O4SiZr [No. 141] / r²SCAN / shear modulus: 106 GPa / Young's modulus: 276 GPa [experiment: shear modulus = 109 GPa (zircon, single crystal, 298 K, isotropic average, nonmetamict), Young's modulus = 195 GPa (zircon, 298 K)]
Cs6Ge6Tl6Zn [No. 148] / PBEsol / shear modulus: 4 GPa / Young's modulus: 10 GPa
MnN3V2 [No. 63] / r²SCAN / shear modulus: 185 GPa / Young's modulus: 455 GPa
In6Pb4Zn [No. 139] / r²SCAN / shear modulus: 10 GPa / Young's modulus: 29 GPa
B48K6Th [No. 221] / r²SCAN / shear modulus: 115 GPa / Young's modulus: 273 GPa
RhSiSe [Pbca] / r²SCAN+rVV10 / shear modulus: 84 GPa / Young's modulus: 211 GPa
TmTh2Pt2AgSn3 [Amm2] / r²SCAN+rVV10 / shear modulus: 40 GPa / Young's modulus: 108 GPa
BiCs2In [No. 110] / r²SCAN+rVV10 / shear modulus: 7 GPa / Young's modulus: 17 GPa
AsO13Pb4Sn2Ta [No. 4] / r²SCAN / shear modulus: 76 GPa / Young's modulus: 194 GPa
Co3Ge5Li3Ni2Ti5 [No. 119] / r²SCAN / shear modulus: 98 GPa / Young's modulus: 242 GPa
AgAl2As5Ge2 [No. 5] / r²SCAN / shear modulus: 37 GPa / Young's modulus: 95 GPa
double perovskite Bi2MnNiO6 [No. 14] / r²SCAN+U / shear modulus: 69 GPa / Young's modulus: 177 GPa
HfAl4C4 [P-3m1] / r²SCAN / shear modulus: 142 GPa / Young's modulus: 340 GPa
As3NaSi3 [No. 55] / r²SCAN+rVV10 / shear modulus: 22 GPa / Young's modulus: 55 GPa
NdYIn2O6 [P31m] / r²SCAN+rVV10 / shear modulus: 61 GPa / Young's modulus: 161 GPa
C1b MnPtSn / r²SCAN / shear modulus: 31 GPa / Young's modulus: 84 GPa
AgBS2 [I-42d] / r²SCAN+rVV10 / shear modulus: 22 GPa / Young's modulus: 61 GPa
AlNTi2 MAX phase / r²SCAN / shear modulus: 130 GPa / Young's modulus: 311 GPa [experiment: shear modulus = 120 GPa (speed of sound), Young's modulus = 285 GPa (polycrystal, resonant ultrasound spectroscopy)]
NZr2 [No. 136] / PBEsol / shear modulus: 79 GPa / Young's modulus: 207 GPa
LiC5 [Cmmm] / r²SCAN / shear modulus: 123 GPa / Young's modulus: 295 GPa
CoFe6V [No. 139] / r²SCAN / shear modulus: 101 GPa / Young's modulus: 255 GPa
NiCr2O7 [P21] / r²SCAN+U / shear modulus: 22 GPa / Young's modulus: 55 GPa
BiO2Y2 [No. 139] / r²SCAN / shear modulus: 36 GPa / Young's modulus: 94 GPa
Ti3SbB3O13 [R3] / r²SCAN / shear modulus: 73.3 GPa / Young's modulus: 189 GPa
Bi2F4O [No. 2] / r²SCAN+rVV10 / shear modulus: 26 GPa / Young's modulus: 67 GPa
HgI3SbZn2 [No. 25] / r²SCAN+rVV10 / shear modulus: 9 GPa / Young's modulus: 24 GPa
PbTa2O6 [Pnma] / r²SCAN / shear modulus: 73 GPa / Young's modulus: 186 GPa
HfLu3N4 [No. 65] / r²SCAN / shear modulus: 169 GPa / Young's modulus: 402 GPa
Na2AgCu3O6 [C2/m] / r²SCAN+U / shear modulus: 29 GPa / Young's modulus: 75 GPa
Ag3PSe4 [C2] / r²SCAN+rVV10 / shear modulus: 10 GPa / Young's modulus: 28 GPa
rhombohedral SnTe / r²SCAN+rVV10 / shear modulus: 24 GPa / Young's modulus: 60 GPa [experiment: SnTe (Fm-3m): shear modulus = 19.7 GPa (ultrasonic pulse echo), Young's modulus = 51.2 GPa (ultrasonic pulse echo)]
Be2N4SiW [No. 160] / r²SCAN / shear modulus: 171 GPa / Young's modulus: 420 GPa